DFT results

compound & symmetry & theory & average volume per atom [Å3/atom] & lab value \\
\hline
hexagonal VSi2 & - & vdW-DF-cx & 13 & volume = 12.82 Å³/atom (diffraction) \\
fluorite TiO2 & Fm-3m, cubic & GFN1-xTB (tight binding) & 9 & TiO2 (P42/mnm): volume = 10.41 Å³/atom (diffraction) \\